Calculated properties

In2Te2Se (Cc) was studied in DD-RSH-CAM with spin-orbit coupling, where its calculated excess of the smallest direct bandgap over the fundamental bandgap at the DD-RSH-CAM level equals 0.00 eV.

HfTi2Mn (F-43m) was studied in DFT-r2SCAN, where its calculated E_gap equals 0.00 eV.

Within HSE06+D3, (NH4)8(TeBr6)3(TeIBr5) (P4mm) is found to have a calculated E_gap of 2.22 eV.

TiVO3 (R3c) was studied in DFT-HSE06, where its formation energy per atom equals -2.96 eV/atom.

Within r2SCAN+rVV10, the Vac(Cd)^0 defect in CsCdAuS2 (Cmme) (Cd-rich limit) is found to have a formation enthalpy of 3.01 eV.

Y5TeSe4 (C2/m) was studied in r2SCAN+rVV10, where its K0 equals 82 GPa.

Cu2ZnGeSe2S2 (Pmn21) was studied in DFT-HSE06, where its calculated lowest direct bandgap equals 1.46 eV and its calculated band gap including spin-orbit coupling equals 1.44 eV. Experiment gives Cu2ZnGeSe2S2 (alloy, I-4) a band gap of 1.69 eV (film, external quantum efficiency edge).

Within r2SCAN+rVV10, Ca2MgAl (Fm-3m) is found to have a K0 of 34 GPa.

BaInSnH (P3m1) was studied in DFT-HSE06, where its calculated E_gap equals 0.84 eV.

BaNd2S4 (I-42d) was studied in r2SCAN+rVV10 (remark: 4f levels left out), where its calculated E_gap equals 2.25 eV.

Within G0W0 from r2SCAN, SrAl2O4 (P6322) is found to have a calculated Eg (G0W0) of 6.44 eV. Experiment gives SrAl2O4 (P21) a band gap of 6.5 eV.

Within DFT-r2SCAN, the (010) Hf3BN2 surface (Immm) is found to have a surface energy γ of 1.67 J/m^2.

The (101) surface of MgPt (P4/mmm) was studied in RPBE (remark: on (101), next to Pt), where its RPBE dissociative adsorption energy of H2 (adjacent fragments) equals -0.32 eV.

YZr15Si16 (Cm) was studied in DFT-r2SCAN, where its volumetric mass density equals 5.53 g cm⁻³, its energy relative to the most stable decomposition products equals 13 meV atom⁻¹, its atomisation energy per atom equals 6.09 eV/atom and its electronic DOS g(EF) equals 0.26 per eV per atom.

Within Slack's formula on r2SCAN+rVV10's elastic constants, PtGeTe (P213) is found to have a Slack-model lattice thermal conductivity κL at room temperature of 10.9 W/mK.

Sc5SeS5 (C2/m) was studied in DFT-r2SCAN, where its volume per atom equals 19.5 Å³/atom.

the (001) YSiTe3 surface (P21/m) was studied in r2SCAN+rVV10, where its surface energy γ equals 0.15 J/m^2.

Dy2AsS (Pmmn) was studied in r2SCAN+rVV10, where its shear modulus G equals 62 GPa and its tensile modulus equals 153 GPa.

Within DFT-r2SCAN, YRuGa3 (Pm-3m) is found to have a volume per atom of 17.4 Å³/atom.

Ag2GaAlO4 (P-3m1) was studied in r2SCAN+rVV10, where its net magnetic moment μ equals 0.00 μ_B/atom.

Nb5Si4 (P41212) was studied in DFT-r2SCAN, where its shear modulus G equals 99 GPa and its tensile modulus equals 254 GPa.

Within DFT-HSE06, gamma-CuMoO4 is found to have a calculated E_gap of 3.51 eV.

the (001) Hg7In32MoSe24 surface (P1) was studied in r2SCAN+rVV10, where its surface energy γ equals 0.39 J/m^2.

Within a hydrogen-like model (on r2SCAN's band mass), interstitial Au in Sn3GeO8 (Immm) (remark: a hydrogen-like estimate) is found to have a donor ionisation energy (EC − ED) of 0.02 eV.

Within DFT-r2SCAN, Cs2SeS (P21/c) is found to have a K0 of 8 GPa.

Within DFT-r2SCAN, Cu3MnTe4 (P-43m) is found to have a volume per atom of 24.9 Å³/atom.

Within DFT-r2SCAN, Zr3WN6 (Ibca) is found to have a volume per atom of 12.5 Å³/atom.

Within r2SCANh, Mn3WO6 (R-3) (elements: metals) is found to have an energy cost of the most favourable interchange of two atoms of different species of 1.80 eV.

BaOsGa3 (Pm-3m) was studied in DFT-r2SCAN, where its volume per atom equals 22.8 Å³/atom.

Within r2SCAN+U, Mg7SnMo16O32 (I-42m) is found to have a K0 of 154 GPa.

the (001) Ti2Zn2Al surface (Cmmm) was studied in DFT-r2SCAN, where its surface energy γ equals 1.81 J/m^2.

Within DFT-r2SCAN, the (112) ScPd7Si2 surface (I4/mmm) is found to have a work function Φ of 4.44 eV.